Calculated properties

We ran HSE06 on La₂MgMnO₆ [R3̄] and found that its calculated minimum direct band gap is 4.31 eV, its crystal density is 6.51 g/cm^3 and its energy above the lowest-energy combination of other phases is -62 meV/atom.

We ran HSE06 on Ca₂Ta₂O₇ [Cmcm] and found that its calculated minimum direct band gap is 4.43 eV and its calculated SOC-corrected band gap is 4.41 eV.

When NaGaTe₂ [I4/mcm] is calculated with HSE06, the calculated minimum direct band gap is 1.03 eV.

We ran HSE06 on wurtzite-stannite Cu₂MgSiS₄ and found that its calculated minimum direct band gap is 3.09 eV. Measurements on it find an optical gap of 3.2 eV (at an unstated temperature, by diffuse reflectance).

When HgGa₂Se₃ [Pmma] is calculated with HSE06, the calculated minimum direct band gap is 1.10 eV and the calculated SOC-corrected band gap is 0.87 eV.

When Mn₂V₃O₈ [C2/m] is calculated with HSE06, the calculated minimum direct band gap is 2.04 eV.

When Rb₂SnCl₆ [Fm3̄m] is calculated with HSE06, the calculated minimum direct band gap is 3.80 eV. Experimentally, it has an optical gap of 4.42 eV (powder, diffuse reflectance).

We ran HSE06 on NaIO₃ [R3m] and found that its calculated minimum direct band gap is 3.47 eV.

We ran HSE06 on GaS [R-3m] and found that its calculated minimum direct band gap is 2.58 eV. When GaS (3-layer polytype, R-3m) is measured, the band gap is 2.55 eV (film, room-temperature photoluminescence).

When YBO₃ [Cmcm] is calculated with HSE06, the calculated minimum direct band gap is 7.12 eV.

When 1T-GeS2 [P-3m1] is calculated with HSE06, the calculated minimum direct band gap is 2.03 eV and the calculated SOC-corrected band gap is 1.44 eV. In experiments on GeS2 (phase not stated), the band gap is 3.4 eV.

We ran HSE06 on Bi₂MgTe₄ [R3̄m] and found that its calculated minimum direct band gap is 1.18 eV and its calculated SOC-corrected band gap is 0.12 eV.

When CaCuF₄ [I4/mcm] is calculated with r2SCAN+U, the calculated minimum direct band gap is 3.83 eV.

We ran HSE06 on TlYSe2 [R-3m] and found that its calculated minimum direct band gap is 2.58 eV and its calculated SOC-corrected band gap is 1.62 eV.

We ran HSE06 on BaSn₂Cl₆ [C2/m] and found that its calculated minimum direct band gap is 4.00 eV.

When Rb₂Pb₂O₃ [I2₁3] is calculated with HSEsol, the calculated minimum direct band gap is 2.45 eV, the calculated SOC-corrected band gap is 1.78 eV, the crystal density is 6.48 g/cm^3 and the energy above the lowest-energy combination of other phases is -58 meV/atom.

We ran HSE06 on Be3(PO4)2·2H2O [C2/c] and found that its calculated minimum direct band gap is 8.02 eV.

We ran HSE06 on MgInAlS₄ [I4̄] and found that its calculated minimum direct band gap is 3.77 eV.

When Rb₂P₂S₆ [Immm] is calculated with HSE06, the calculated minimum direct band gap is 2.84 eV.

When ordered AlSb₀.₅As₀.₅ [I4̄2d] is calculated with HSE06, the calculated minimum direct band gap is 1.83 eV.

We ran HSE06 on InAsO₄ [I4₁/a] and found that its calculated minimum direct band gap is 3.45 eV.

We ran HSE06 on AgMgFeF₆ [P3̄1c] and found that its calculated minimum direct band gap is 3.79 eV, its crystal density is 3.94 g/cm^3 and its energy above the lowest-energy combination of other phases is 20 meV/atom.

When Zn₃Ga₂Te₆ [C2] is calculated with HSE06, the calculated minimum direct band gap is 1.55 eV and the calculated SOC-corrected band gap is 1.26 eV. Experiment gives Zn3Ga2Te6 (alloy, F-43m) a band gap of 1.53 eV (300 K, handbook value).

When RbLiMgS₂ [I4̄m2] is calculated with HSE06, the calculated minimum direct band gap is 4.41 eV.